DFT-PBE predicts that the ordered Ge0.5Si0.5C (11-20) surface (R3m, no. 160) (slab thickness = 6.4 Å) has a mean nearest-neighbor separation of 1.703 Å, a film thickness (nucleus to nucleus) of 5.222 Å and a smallest interatomic separation of 1.337 Å.

In the lab, Mg3Bi2 (P-3m1) shows a = 4.67, c = 7.4 Å (anti-La2O3 type (D5_2)) and a density of 5.945 g/cm³ (298 K). DFT-PBEsol gives α-Mg3Bi2 (P-3m1, no. 164) a lattice constant a of 4.658 Å, a cell parameter along the c axis of 7.328 Å, a theoretical density of 5.920 g/cm^3, a mean nearest-neighbor separation of 2.957 Å and a smallest interatomic separation of 2.913 Å.

HSE06+D3(BJ) predicts that an In-for-Ge substitution in Th2SiGeO8 (I-4m2, no. 119) (substituted fraction x = 1/4) has a computed largest eigenvalue gap in the neighborhood of the Fermi level of 5.736 eV, a computed E_gap (HOMO-LUMO) of 0.000 eV, a total magnetic moment per cell of 1 μ_B and a maximum site-projected spin moment of 0.062 μ_B.

PBE+D3(BJ) gives the LiBSe2 (11-20) surface (P3m1, no. 156) (slab thickness = 3.5 Å) an ionisation energy of 5.66 eV.

DFT-PBEsol gives SrCdSbF (P4/nmm, no. 129) (remark: doubtful) a hole effective mass (harmonic mean over directions) of 0.282 m_0.

DFT-PBEsol predicts that Si3GeSn2 (I-4m2, no. 119) has a C33 of 109.5 GPa, a C44 of 52.19 GPa, a VRH Poisson's ratio of 0.239, a theoretical Vickers hardness (H_v, empirical model) of 6.423 GPa, a polycrystalline longitudinal sound velocity of 5.331 km s⁻¹ and a transverse acoustic velocity v_T in polycrystalline form of 3.123 km s⁻¹.

DFT-PBE gives HfZr3V2Re6 (P3m1) a theoretical density of 13.42 g/cm^3, a mean nearest-neighbor separation of 2.762 Å, a lattice constant a of 5.306 Å, a cell parameter along the c axis of 8.486 Å, a mean bond length at the Hf site for 16-fold coordination of 3.119 Å and a mean bond length at the Zr site for 16-fold coordination of 3.123 Å.

DFT-PBEsol gives an Ag-for-Pb substitution (site 2 of 2) in Pb3ZrTi2O9 (Pmm2, no. 25) (substituted fraction x = 1/6) an energy of substitution of 3.52 eV.

DFT-r2SCAN gives GeSc2Te4 (I-4m2) an E_form of -0.94 eV/atom.

PET-MAD-S 1.6+D3(BJ) (machine-learned potential) predicts that Al2InGa3Sb6 (Cm, no. 8) has a volume per atom of 29.6 Å3/atom.

vdW-DF2 predicts that the BaSrCuO3 (100) surface (Pmmn, no. 59) (slab thickness = 7.4 Å) (remark: doubtful) has a magnetic moment per atom of 0.00 μB per atom.

DFT (LDA) gives ordered InTe0.5Se0.5 (R3m, no. 160) a volume per atom of 31.1 Å3/atom.

In experiments on KSbS2 (C2/c), the band gap is 1.67 eV (polycrystal, 300 K, database entry flagged as not calculated). HSE06@PBE predicts that KSbS2 (C2/c) has a computed minimum direct band gap of 2.396 eV.

DFT (LDA) predicts that a (100) film of TiCu (about 8 Å thick) has a computed E_g of 0.00 eV.

When Si (Fd-3m) is measured, the surface energy is 1.24 J/m² (single crystal, solid-vapour). DFT (LDA) gives the (001) surface of β-tin Si (I41/amd) (6.6 Å film) a surface energy of 1.17 J/m².

rev-vdW-DF2 predicts that a nanosheet of CeTe3 (Cmcm, no. 63) (1-layer) has a workfunction of 4.96 eV.

DFT-PBE gives AgSbO3 (R-3c, no. 167) (remark: doubtful) a cell parameter along the c axis of 13.81 Å.

When MgO (Fm-3m) is measured, the band gap is 7.77 eV (reflectance). GW (G0W0 from PBEsol) gives MgO a computed E_g of 6.93 eV.

LDA+U predicts that WCrO6 (Pmm2, no. 25) (remark: doubtful) has a volume per atom of 12.8 Å3/atom.

MACE-MPA-0 (machine-learned potential) predicts that RhAl3 (P-6m2, no. 187) has a volume per atom of 15.0 Å3/atom.

PBE0@PBE predicts that a neutral Se vacancy (3-fold site) in HgZnSeTe (P2, no. 3) (24-atom supercell) has a computed largest eigenvalue gap in the neighborhood of the Fermi level of 1.444 eV and a computed E_gap (HOMO-LUMO) of 1.444 eV.

When RhAl (Pm-3m) is measured, the formation enthalpy is -212.7 kJ/mol (powder, direct synthesis calorimetry). DFT-PBEsol predicts that B2 RhAl (remark: doubtful: it includes the strain energy of another functional's geometry) has an E_form of -1.06 eV/atom.

DFT-PBEsol predicts that the (10-10) surface of CuAl3 (P-3m1) (7.2 Å film) has a DOS near E_F (about ±0.2 eV) of 0.319 states/eV per atom.

DFT-PBE predicts that ordered In0.5Ga0.5Sb (Cm, no. 8) has a DOS near E_F (about ±0.4 eV) of 0.059 states/eV per atom.

DFT-r2SCAN predicts that a Sn-for-Al substitution (site 2 of 4) in ordered AlAs0.875Sb0.125 (C2, no. 5) (substituted fraction x = 1/16) has a lattice constant a of 12.89 Å, a lattice constant b of 5.768 Å, a cell parameter along the c axis of 11.54 Å, a mean dopant–neighbour distance over the 4 closest atoms of 2.705 Å and an atomic volume change ΔΩ/Ω_0 of 1.614 %.

DFT-PBE predicts that the HfCuGe (001) surface (I4/mmm, no. 139) (slab thickness = 20.0 Å) has a DOS near E_F (about ±0.2 eV) of 0.379 states/eV per atom.

PET-MAD-S 1.6 (machine-learned potential) predicts that HfNbZr2Ti2N6 (Amm2, no. 38) has a Voigt–Reuss–Hill shear modulus of 113.3 GPa, a polycrystalline Young's modulus (Hill) of 290.7 GPa, a maximum phonon frequency at Γ (simulation cell) of 612.2 cm-1 and a HfZrTiN3–NbZrTiN3 mixing energy (I4mm endmembers as reference) of 2.535 meV/atom.

rSCAN gives AuAg9In2 (Cmmm) (remark: doubtful: it includes the strain energy of another functional's geometry) an E_form of -0.05 eV/atom.

RPBE predicts that the ordered Sn0.5Ge0.5O2 (010) surface (Cmmm, no. 65) (slab thickness = 13.1 Å) (remark: doubtful: it includes the strain energy of another functional's geometry) has a surface energy of 0.72 J/m².

vdW-DF-C09 gives a neutral C vacancy in Ti2C (Fd-3m, no. 227) (24-atom supercell) a DOS near E_F (about ±0.4 eV) of 0.721 states/eV per atom.

revPBE gives the (110) surface of Pb2SSe (P4/mmm) (6.1 Å film) an ionisation energy of 4.38 eV.

MACE-MPA-0 (machine-learned potential) predicts that the NiH (001) surface (Fm-3m, no. 225) (slab thickness = 5.5 Å) has a surface energy of 2.37 J/m².